DFT results

1. monoclinic Ag1 H2 Li1 O2 (Pm), at p = 12 GPa: PET-OMat-S (machine-learned potential) average volume per atom 8.7 Å^3/atom
2. orthorhombic ordered W0.75Mo0.25Se2 (Imm2), (010)-plane biaxial strain: -2.25%: GFN1-xTB (tight binding) average volume per atom 18.3 Å^3/atom
3. orthorhombic Ni2PdIn3 intermetallic (Cmmm): LDA average volume per atom 17.3 Å^3/atom
4. trigonal Br1 Cd1 I1 (P3m1): rev-vdW-DF2 average volume per atom 32.6 Å^3/atom
5. cadmium telluride: PET-OMAD-S (machine-learned potential) average volume per atom 34.3 Å^3/atom; vs expt.: volume 34.01 Å³/atom (diffraction)
6. trigonal vanadium tantalum niobium nitride VTaNb2N4 (P3m1), P3m1 ordering, 14% unlike pairs: r2SCAN average volume per atom 10.3 Å^3/atom
7. monoclinic Cl4 I2 Li3 Na3 (P2/m): PBEsol average volume per atom 22.4 Å^3/atom
8. trigonal ordered PbS0.25Se0.5Te0.25 (P3m1): PBEsol average volume per atom 36.1 Å^3/atom
9. fluorite-type tin dioxide: WC average volume per atom 11.3 Å^3/atom; vs expt.: SnO2 (P42/mnm): volume 11.91 Å³/atom (diffraction)
10. tetragonal indium scandium nickel oxide InScNiO4 (I4mm): PBEsol average volume per atom 10.8 Å^3/atom
11. cubic titanium molybdenum silicide TiMoSi (F-43m): LAK average volume per atom 18.3 Å^3/atom
12. tetragonal CLYC (P4/mmm), P4/mmm ordering, 33% unlike pairs: PBEsol average volume per atom 29.6 Å^3/atom; vs expt.: Cs2LiYCl6 (Fm-3m): volume 28.82 Å³/atom (diffraction)
13. Ni2In3 (P-3m1), +1% biaxial strain in the (0001) plane: PET-OMat-S (machine-learned potential) average volume per atom 18.4 Å^3/atom; vs expt.: unstrained Ni2In3 (P-3m1): volume 17.65 Å³/atom (diffraction)
14. monoclinic titanium platinum nickel silicide Ti4PtNi3Si4 (Pm): r2SCAN average volume per atom 13.4 Å^3/atom
15. tetragonal ordered SrHf0.5Ti0.5O3 (P4mm), (001)-plane biaxial strain: +4.5%: MACE-MPA-0+D3(BJ) (machine-learned potential) average volume per atom 14.0 Å^3/atom
16. cubic ordered BaZr0.5Ti0.5O3 (Fm-3m), at p = 2.5 GPa: PET-MAD-S 1.6 (machine-learned potential) average volume per atom 13.5 Å^3/atom
17. orthorhombic ordered SrZr0.5Ti0.5O3 (Pmm2): rigid-ion Morse (force field) (remark: doubtful) average volume per atom 13.3 Å^3/atom
18. orthorhombic manganese nickel fluoride MnNiF4 (Cmmm), (100)-plane biaxial strain: +0.75%: PBEsol average volume per atom 11.9 Å^3/atom
19. monoclinic ordered Mg0.25Zn0.75O (Pc): rigid-ion Morse (force field) average volume per atom 11.8 Å^3/atom
20. orthorhombic Mo2Fe intermetallic (Fmmm): PBE average volume per atom 14.4 Å^3/atom
21. cubic FeIrNi2 intermetallic (Fm-3m): MACE-MPA-0 (machine-learned potential) average volume per atom 12.5 Å^3/atom
22. mixed-valence perovskite CsAuI3, (100)-plane biaxial strain: +2.4%: MACE-MPA-0+D3(BJ) (machine-learned potential) average volume per atom 42.9 Å^3/atom; vs expt.: unstrained CsAuI3 (I4/mmm): volume 41.49 Å³/atom (297 K, diffraction)
23. hexagonal gallium phosphide (P-6m2): GFN1-xTB (tight binding) average volume per atom 19.5 Å^3/atom; vs expt.: GaP (F-43m): volume 20.24 Å³/atom (diffraction)
24. monoclinic ordered TiS0.25Se1.75 (Pm): PBE+D3(BJ) average volume per atom 20.8 Å^3/atom